Calculated properties

Measurements on RuP4 (P-1) find a volume of 15.44 Å³/atom (diffraction). beta-RuP4 (P-1) was studied in B3LYP, where its average volume per atom equals 16.2 Å³ per atom.
When CaBi2 (Cmcm) is measured, the volume is 30.82 Å³/atom (diffraction). orthorhombic CaBi$_{2}$ (Cmcm, no. 63) was studied in r²SCAN, where its average volume per atom equals 31.2 Å³ per atom.
In experiments on AgBiP2Se6 (R-3), the volume is 25.30 Å³/atom (293 K, diffraction). AgBiP2Se6 (R-3) was studied in PBE+D3, where its average volume per atom equals 24.8 Å³ per atom.
orthorhombic Ag$_{2}$WO$_{4}$ (Pnn2, no. 34) was studied in PET-OMATPES (a learned potential that was trained on r²SCAN), at its own relaxed structure and not DFT's (remark: in space group Pnnm), where its average volume per atom equals 13.5 Å³ per atom.
tetragonal BaCuSF (P4/nmm, no. 129) was studied in RPBE, where its average volume per atom equals 20.3 Å³ per atom.
Measurements on CsCdInTe3 (C2/c) find a volume of 39.58 Å³/atom (293 K, diffraction). Within vdW-DF-cx, monoclinic CsCdInTe$_{3}$ (C2/c, no. 15) is found to have an average volume per atom of 39.8 Å³ per atom.
In experiments on CaH2 (Pnma), the volume is 12.25 Å³/atom (150 K, diffraction). cotunnite-type CaH$_{2}$ was studied in PET-OMATPES (a learned potential that was trained on r²SCAN), at its own relaxed structure and not DFT's, where its average volume per atom equals 11.8 Å³ per atom.
In the lab, ScPt3 (Pm-3m) shows a volume of 15.45 Å³/atom (diffraction). L12 ScPt$_{3}$ was studied in vdW-DF-cx, where its average volume per atom equals 15.5 Å³ per atom.
In experiments on Bi2Se3 (R-3m), the volume is 28.38 Å³/atom (diffraction). rhombohedral Bi$_{2}$Se$_{3}$ (R$\bar{3}$m, no. 166) was studied in HSE06+D3, where its average volume per atom equals 27.2 Å³ per atom.
In the lab, ZrC (Fm-3m) shows a volume of 12.98 Å³/atom (298 K, diffraction). B1 ZrC was studied in PBEsol, at 300 K with vibrations, on the crystal relaxed again in that, where its average volume per atom equals 12.8 Å³ per atom.
Within RPBE, Heusler Co$_{2}$FeGe is found to have an average volume per atom of 12.2 Å³ per atom.
perovskite KNiF3 (Pm-3m) was studied in PBE+U, where its average volume per atom equals 13.8 Å³ per atom.
In experiments on AgAsSe2 (R-3m), the volume is 22.54 Å³/atom (diffraction). Within HSE06, rhombohedral AgAsSe$_{2}$ (R$\bar{3}$m, no. 166) is found to have an average volume per atom of 21.4 Å³ per atom.
Within vdW-DF3-opt2, orthorhombic PrPt (Pnma, no. 62) is found to have an average volume per atom of 24.2 Å³ per atom.
In the lab, KCl (Fm-3m) shows a volume of 30.94 Å³/atom (diffraction). Within MS2, rock salt KCl is found to have an average volume per atom of 31.1 Å³ per atom.
inverse spinel CuFe$_{2}$O$_{4}$ (Imma, no. 74) was studied in r²SCANh, where its average volume per atom equals 10.4 Å³ per atom.
As measured, Ni2SiO4 (Fd-3m) has a volume of 9.30 Å³/atom (296 K, diffraction). Within B3LYP, Ni$_{2}$SiO$_{4}$ spinel is found to have an average volume per atom of 9.5 Å³ per atom.
Experiment gives In4Te3 (Pnnm) a volume of 31.62 Å³/atom (diffraction). In4Te3 (Pnnm) was studied in HSE06, where its average volume per atom equals 33.2 Å³ per atom.
As measured, ZnSnAs2 (I-42d) has a volume of 25.04 Å³/atom (diffraction). chalcopyrite ZnSnAs$_{2}$ (I$\bar{4}$2d, no. 122) was studied in OFR2, where its average volume per atom equals 24.8 Å³ per atom.
tetragonal Cs$_{2}$PdSe$_{8}$ (I4$_{1}$/acd, no. 142) was studied in r²SCAN, where its average volume per atom equals 34.7 Å³ per atom.
Within r²SCAN+D4, cubic perovskite RbCoF$_{3}$ is found to have an average volume per atom of 13.8 Å³ per atom.
Measurements on MnWO4 (P2/c) find a volume of 11.58 Å³/atom (diffraction). Within SCAN, huebnerite MnWO4 is found to have an average volume per atom of 11.3 Å³ per atom.
As measured, AlN (P63mc) has a volume of 10.43 Å³/atom (diffraction). cubic AlN (F$\bar{4}$3m, no. 216) was studied in revPBE+D3, where its average volume per atom equals 10.4 Å³ per atom.
Experiment gives TbVO4 (I41/amd) a volume of 13.58 Å³/atom (diffraction). zircon-type TbVO$_{4}$ was studied in revPBE, where its average volume per atom equals 14.1 Å³ per atom.